Computed values

Task: estimate the DFT-PBEsol result for MgTi$_{5}$ (P$\bar{6}$m2) (under 5 GPa pressure).
Answer: volume 17 Å³ per atom

Q: What does hybrid DFT (HSE06) give for ordered Mg$_{0.4}$Cd$_{0.4}$Hg$_{0.2}$Se$_{0.2}$Te$_{0.8}$ (Cm) (-3% (010) biaxial strain) (remark: without LO-TO splitting)?
A: The maximum zone-center phonon frequency (no LO-TO splitting) is 294 cm-1.

Q: What does optPBE-vdW give for SrCaMgTeO$_{6}$ (Cm)?
A: The elastic Debye temperature θ$_{D}$ is 508.7 K.

Task: estimate the DFT (r2SCAN) result for FeRhPt4 (Amm2) (remark: doubtful; without LO-TO splitting).
Answer: maximum zone-center phonon frequency (no LO-TO splitting) 194 cm-1

Task: estimate the hybrid DFT (HSE06) result for ilmenite CdSnO$_{3}$.
Answer: enthalpy of formation -1.5 eV per atom

Task: estimate the r2SCAN+rVV10+SOC result for Nb$_{10}$SnPb (C2/m).
Answer: density of states within about 0.4 eV of the Fermi energy 0.777 states/eV per atom and mixing energy relative to Nb$_{5}$Sn and Nb$_{5}$Pb in the Cmmm structure 0.492 meV per atom

Task: estimate the GLLB-SC result for Cd$_{2}$ZnSe$_{3}$ (P3m1).
Answer: calculated minimum direct band gap 1.414 eV
In the lab, Cd2ZnSe3 (alloy, P63mc) shows a band gap of 1.99 eV (295 K, photoluminescence).

Task: estimate the hybrid DFT (HSE06) result for Mg$_{2}$La$_{2}$Ag$_{3}$AuIn$_{2}$ (C2) (in the Mg$_{2}$La$_{2}$Ag$_{3}$AuAl$_{2}$ lattice).
Answer: density of states within about 0.2 eV of the Fermi energy 0.585 states/eV per atom

Task: estimate the MS0 result for Sn$_{2}$PbSi$_{5}$ (Cmm2).
Answer: enthalpy of formation 0.3 eV per atom

Task: estimate the vdW-DF2 result for ordered PtAl$_{0.25}$Ga$_{0.75}$Ge (P$\bar{4}$3m) (ε_[001] = +2%, uniaxial).
Answer: density of states within about 0.4 eV of the Fermi energy 0.399 states/eV per atom, strain energy per atom 1.108 meV per atom and longitudinal stress in uniaxial tension (+) or compression (−) 0.868 GPa

Task: estimate the HISS+SOC result for Sc4GaAs5 (Imm2) (on the lattice of In4GaAs5).
Answer: calculated energy band gap 2.2 eV

Task: estimate the HISS+SOC result for La$_{2}$SnSe$_{4}$ (C2/m) (in the Y$_{2}$SnSe$_{4}$ lattice).
Answer: calculated energy band gap 1.2 eV

Q: What does RPA@r2SCAN give for ordered Ba$_{0.25}$Sr$_{0.75}$O (Pm$\bar{3}$m)?
A: The enthalpy of formation is -2.9 eV per atom.

Task: estimate the GFN1-xTB (tight binding) result for Ga$_{4}$Al$_{2}$P$_{3}$As$_{3}$ (P$\bar{4}$m2) (ε_[100] = +3%, uniaxial).
Answer: strain energy per atom 5.082 meV per atom and longitudinal stress in uniaxial tension (+) or compression (−) 2.420 GPa

Q: What does DFT-PBEsol give for Ba3Zr2PbO9 (P-3m1)?
A: The static ε$_{r}$ is 55.

Q: What does DFT-PBEsol give for HfZrGe2O8 (I-4m2)?
A: The static ε$_{r}$ is 14.